Computed values

r2SCAN+rVV10 run on 1T-PtSe2 [P-3m1], +1.2% biaxial strain in the (0001) plane (remark: doubtful: it relaxed to a cell whose proportions differ from the given one's by over 8%) finished: volume per atom = 21.1 Å³ per atom; vs experiment: unstrained PtSe2 (P-3m1): volume = 20.18 Å³/atom (diffraction)
LAK run on hawleyite (CdS) finished: volume per atom = 26.6 Å³ per atom; vs experiment: volume = 24.81 Å³/atom (diffraction)
PET-OMat-S (machine-learned potential) run on ZrCaAs2Si2 [Imm2, No. 44] finished: volume per atom = 20.9 Å³ per atom
PBE+U run on Sn2MnAg2F14 [C2/m, No. 12] finished: volume per atom = 15.2 Å³ per atom